Calculated properties

| compound | symmetry | case | experiment | method | calculated electronic band gap [eV] |
|---|---|---|---|---|---|
| InTe | P63/mmc | - | InTe (P63/mmc): band gap 1.8 eV (film, 2 layers, scanning tunnelling spectroscopy) | HSE06@PBE | 0.7 |
| AlGa3As3P | R3m | - | - | PBE0@PBE | 2.5 |
| Ni2GaBi | Pmc21 | (010) surface, 6.0 Å film | - | PBEsol | 0.0 |
| Sr2HfZrO6 | #123 | - | - | PBE | 3.5 |